Calculated properties

| Compound | Symmetry | System | Theory | Remark | Result | experiment |
|---|---|---|---|---|---|---|
| SnGeSeTe | P4mm, No. 99 | - | SOGGA11 | - | lowest optical phonon frequency at Γ (imaginary shown as negative) 47.49 1/cm | - |
| Zn₂MgMo | P4/mmm, No. 123 | - | r²SCAN+SOC | - | DOS near EF (about ±0.2 eV) 0.472 states/eV per atom; average Fermi velocity 5.641 10⁵ m/s | - |
| ZnTe | P6422 | +6.75% shear strain between [0001] and [1-100] | optB86b-vdW | - | lowest optical phonon frequency at Γ (imaginary shown as negative) 34.28 1/cm | - |
| Cu₃AsS₄ | P4̄3m, No. 215 | at a pressure of 0.5 GPa | PBEsol+D3(BJ) | - | mean atomic volume 17.2 Å³ per atom | Cu3AsS4 (Pmn21) at ambient pressure: volume = 18.37 Å³/atom (diffraction) |
| Ta₂Hf₃Sc | P6̄2m, No. 189 | - | PBEsol | - | ρλ along the c-axis 12.40 10⁻¹⁶ Ω m² | - |
| Ca₃AsBrCl₂ | P4/mmm, No. 123 | - | r2SCAN | doubtful | extraordinary minus ordinary refractive index -0.045 | - |
| MgCd3Se3S | R3m | - | r2SCAN | - | mean atomic volume 27.3 Å³ per atom | - |
| Ge₃C | R3̄m, No. 166 | +0.8% biaxial strain parallel to (0001) | HSE06 | - | mean atomic volume 17.4 Å³ per atom | - |
| NiSi | Fm-3m | - | r2SCAN | - | DOS near EF (about ±0.2 eV) 0.558 states/eV per atom; average Fermi velocity 8.354 10⁵ m/s; ΔE relative to Pnma 596.0 meV/atom | - |
| CuAgCa₂S₄ | C2/m, No. 12 | - | r2SCAN | - | lowest optical phonon frequency at Γ (imaginary shown as negative) 46.44 1/cm | - |
| CaSnSe2 | R-3m | - | PBEsol | - | average electron effective mass 0.19 m0 | - |
| Al₂GaPSb₂ | P3m1, No. 156 | +2.4% biaxial strain parallel to (0001) | PET-OMAD-S (machine-learned potential) | - | orientation-averaged phonon thermal conductivity at 300 K 13.22 W m⁻¹ K⁻¹; in-plane (⊥ c) lattice thermal conductivity at 300 K 13.61 W m⁻¹ K⁻¹; κL,c(300 K) 12.44 W m⁻¹ K⁻¹; orientation-averaged phonon thermal conductivity at 300 K for isotopically pure material 13.42 W m⁻¹ K⁻¹ | - |
| CuAl2-type Zr₂Fe | - | - | HSE06 | - | formation energy per atom 0.30 eV per atom | - |
| Al₂In₃NSb₄ | Imm2, No. 44 | - | HSE06 | - | DOS near EF (about ±0.2 eV) 0.048 states/eV per atom | - |
| Al₃Cu₂AgZrSc₂ | Amm2, No. 38 | - | r2SCAN | - | DOS near EF (about ±0.2 eV) 0.614 states/eV per atom | - |
| PbZr₂Ba₃O₉ | P3̄m1, No. 164 | - | HSE06+BSE | - | binding energy of the first direct exciton 0.717 eV; refractive index n at 589 nm with electron-hole interaction 2.277 | - |
| Mg₆Te₅S | Pm, No. 6 | - | r2SCAN | - | mean S–neighbor distance (4 nearest neighbors) 2.538 angstrom; mean Te–neighbor distance (4 nearest neighbors) 2.787 angstrom | - |
| BeSr₂P₂ | Cmc2₁, No. 36 | - | r2SCAN | - | a-axis lattice constant 3.989 angstrom; unit-cell edge length b 17.04 angstrom; c-axis lattice parameter 7.296 angstrom; density 3.297 g/cc; ⟨dNN⟩ 2.521 angstrom | - |
| Rb₂K₂SSe | P4mm, No. 99 | - | LDA | - | mean atomic volume 32.5 Å³ per atom | - |
| Ta₂ZrMoSi₂ | Fmm2, No. 42 | - | PBEsol | - | lowest optical phonon frequency at Γ (imaginary shown as negative) 112.8 1/cm; electron-phonon interaction constant lambda 0.327; 300 K electron mean free path 4.552 nm | - |
| Tl₃H₂F | I4/mmm, No. 139 | - | TPSS | - | theoretical min. direct gap 0.828 eV | - |
| SnPb₂SiAs₄ | I4̄, No. 82 | - | WC | doubtful: the gap is so narrow that the bands may be crossed or inverted | theoretical min. direct gap 0.439 eV | - |
| Ni₂GeSb | P6̄m2, No. 187 | - | r²SCAN+rVV10 | - | average Fermi velocity 6.605 10⁵ m/s | - |
| Cd₃SnSe₂Te₂ | R3m, No. 160 | - | rVV10 | - | mean atomic volume 27.6 Å³ per atom | - |
| CoAg₂SiO₄ | I4̄2m, No. 121 | - | N12 | - | mean atomic volume 12.6 Å³ per atom | - |
| AgCs₂Br | P4/mmm, No. 123 | cell parameters taken from Cs₂AgI | RS-DDH | - | theoretical min. direct gap 2.490 eV | - |
| perovskite gadolinium scandium oxide | - | - | SevenNet-l3i5 (machine-learned potential) | - | mean atomic volume 12.8 Å³ per atom | volume = 12.47 Å³/atom (diffraction) |
| WMgSe₄ | P2/c, No. 13 | - | PET-OMat-S (machine-learned potential) | - | lowest optical phonon frequency at Γ (imaginary shown as negative) 27.65 1/cm | - |
| Rb3Cr3SeS5 | Cm | - | PBEsol | - | harmonic mean of the directional hole effective masses 1.726 m0; Voigt–Reuss–Hill shear modulus 33.56 GPa; VRH-averaged elastic modulus E 84.31 GPa; maximum zone-centre phonon frequency ω_max of the modelled cell 311.1 1/cm; largest on-site spin moment 2.854 μB; energy of mixing ΔE_mix (reference states: RbCrSe₂ and RbCrS₂, both in space group R3m) 2.568 meV/atom | - |
| Au₂Pt₂Mo | P3̄m1, No. 164 | ε = +2% along [11̄00], all other strain components zero | MACE-MPA-0 (machine-learned potential) | - | strain energy per atom 5.186 meV/atom; longitudinal stress in uniaxial tension (+) or compression (−) 4.825 GPa | - |
| CoAl4 | I4/m | - | HSE06 | - | theoretical Eg 0.00 eV | - |
| Ba₂Br₅ | Ibam, No. 72 | -0.75% biaxial strain parallel to (001) | optPBE-vdW | - | mean atomic volume 33.3 Å³ per atom | - |